PbSn2SSe2 (P-3m1) by PBEsol -> average volume per atom 26.1 Å³ per atom
NaCa2TaO5 (Immm) by r²SCAN -> average volume per atom 14.0 Å³ per atom
HgTlAlSeTe3 (P1) by AM05 -> average volume per atom 32.5 Å³ per atom
α-Sn (Fd-3m), +0.8% uniaxial strain along [001] by GFN1-xTB (tight binding) -> average volume per atom 34.5 Å³ per atom [lab value: unstrained Sn (Fd-3m): volume 34.19 Å³/atom (diffraction)]
InSiCN (P3m1) by MS2 -> average volume per atom 12.5 Å³ per atom
MoSn3S6Se2 (C2/m) by r²SCAN -> average volume per atom 24.1 Å³ per atom
NiAs-type MgTe (P63/mmc), +0.5% biaxial strain in the (0001) plane by r²SCAN -> average volume per atom 26.5 Å³ per atom [lab value: unstrained MgTe (P63mc): volume 33.00 Å³/atom (diffraction)]
Sc3ZrO (Pm-3m) by OFR2 -> average volume per atom 18.2 Å³ per atom
Cd3Se2Te (Imm2) by r²SCAN -> average volume per atom 30.9 Å³ per atom
ZrSc (Pbcm), 2 + 2 superlattice by PBEsol -> average volume per atom 22.9 Å³ per atom
MgTiCuZn (F-43m), at 5 GPa by HSE06 -> average volume per atom 14.6 Å³ per atom
Nb8AsP7 (Cmm2), at 12 GPa by r2SCAN+rVV10 -> average volume per atom 15.2 Å³ per atom
FeRhCoSi (F-43m) by PBEsol -> average volume per atom 11.8 Å³ per atom
InGa4As2Sb3 (Imm2), +2% biaxial strain in the (001) plane by LDA -> average volume per atom 27.1 Å³ per atom
MgZr2Al (I4/mmm) by r2SCAN+SOC -> average volume per atom 20.5 Å³ per atom
Cd2Pb2SSe3 (P3m1) by PBEsol -> average volume per atom 31.3 Å³ per atom
TaRe3 (P2/m) by PBEsol -> average volume per atom 15.3 Å³ per atom
Sc2AlC (P63/mmc) by LDA -> average volume per atom 16.7 Å³ per atom
chalcostibite CuSbS2 (Pnma), at 4 GPa by r²SCAN -> average volume per atom 19.6 Å³ per atom [lab value: CuSbS2 (Pnma) at ambient pressure: volume 20.69 Å³/atom (diffraction)]
LiO (P42/mnm), at 12 GPa by r²SCAN -> average volume per atom 7.8 Å³ per atom [lab value: LiO (P63/mmc) at ambient pressure: volume 8.37 Å³/atom (diffraction)]
Mg4TeSe3 (Pm-3m), -1% biaxial strain in the (111) plane by HISS -> average volume per atom 21.6 Å³ per atom
In4N3P (Cm) by LDA -> average volume per atom 17.1 Å³ per atom
CrSbF6 (R-3) by PBEsol0 -> average volume per atom 15.5 Å³ per atom
Li2CuVS3Se (Cm) by r²SCAN -> average volume per atom 24.2 Å³ per atom
MAX-phase V2GaC by SevenNet-0 (machine-learned potential) -> average volume per atom 12.0 Å³ per atom
FePt5 (Cmmm) by PET-OMat-S (machine-learned potential) -> average volume per atom 15.1 Å³ per atom
TaMo2Pt (Ama2) by PET-MAD-S 1.6 (machine-learned potential) -> average volume per atom 16.0 Å³ per atom
Cd3Pb2STe4 (R3m) by r²SCAN -> average volume per atom 37.1 Å³ per atom
Ru2Rh4In5Ga (I4mm), +3% uniaxial strain along [110] by r2SCAN+rVV10 -> average volume per atom 15.9 Å³ per atom
CsKS (P4/nmm) by HSE06 -> average volume per atom 36.5 Å³ per atom
Ga2AlAs3 (I-4m2), +2% biaxial strain in the (001) plane by PBEsol+D3(BJ) -> average volume per atom 22.8 Å³ per atom
CrIr5 (Cmmm) by HSE06 -> average volume per atom 13.9 Å³ per atom